formula & symmetry & case & theory & remark & volume per atom [Å^3/atom] & measured \\
\hline
NiOSr3 & Pm-3m & - & r²SCAN+rVV10 & - & 25.5 & - \\
Al4AsGa2P5 & P3m1 & -1.5% biaxial strain in the (0001) plane & GFN1-xTB (tight binding) & - & 21.3 & - \\
Fe5MnPt6 & Immm & - & GGA-PBEsol & not the ground state & 13.5 & - \\
GaLi5Mn2 & Pbam & - & r²SCAN & - & 16.6 & - \\
B2CoMn & Pmc21 & at 8 GPa & LDA & doubtful & 7.3 & - \\
GeSe2 & I-42d & at 2 GPa & HSE & - & 26.0 & - \\
AsLi3O4 & P-43n & +1.5% biaxial strain in the (001) plane & GGA-PBEsol & - & 10.5 & - \\
Al2LuPd5 & I4/mmm & - & SevenNet-0 (machine-learned potential) & - & 15.8 & - \\
N4TaZr4 & I4/m & - & SOGGA & - & 12.6 & - \\
CoMn3Nb2 & R-3m & - & GGA-PBEsol & - & 12.5 & - \\
Ge4Pt3Si & Pm & - & HSE & - & 17.6 & - \\
Ni4PtAl3 & P4/mmm & - & GGA-PBEsol & - & 12.0 & - \\
CuP2U & I4/mmm & +3% biaxial strain in the (001) plane & HSE & doubtful & 17.5 & - \\
Sc5GeTe4 & I4/m & - & GGA-PBEsol & - & 23.7 & - \\
B3Ru2 & P63/mmc & - & r²SCAN & - & 9.4 & volume = 9.36 Å³/atom (diffraction) \\
C20H28Br2O4 & P21/c & at 4 GPa & HSE06+D3 & - & 7.9 & C20H28Br2O4 (P21/c) at ambient pressure: volume = 9.72 Å³/atom (100 K, diffraction) \\